Q: What does r2SCAN meta-GGA give for CaPtGeSi2 in I4mm?
A: The mean atomic volume is 18.4 Å^3/atom.

Task: estimate the DFT (PBEsol) result for PbCl2 in P21/m.
Answer: mean atomic volume 28.8 Å^3/atom
Experimentally, PbCl2 (Pnma) has a volume of 25.91 Å³/atom (diffraction).

Q: What does DFT (PBEsol) give for HfSn3O8 in Pm (lattice fixed to that of HfTi3O8)?
A: The computed min. direct gap is 2.428 eV.

Q: What does DFT (PBEsol) give for MgZrAu2Si2 in P-6m2?
A: The bulk modulus B0 is 126 GPa.

Task: estimate the DFT (PBEsol) result for Al7PSb6 in I-4m2.
Answer: formation energy -0.16 eV/atom

Task: estimate the DFT-LDA result for Ti6PdAu in Pm-3.
Answer: DOS within ~0.2 eV of EF 1.138 states/eV per atom

Task: estimate the HSE06 hybrid DFT result for CsBrCl2 in P63/mmc.
Answer: computed min. direct gap 3.883 eV

Task: estimate the rVV10 result for PoCl in C2/m.
Answer: lowest zone-center optical phonon frequency (negative if imaginary) 29.68 cm⁻¹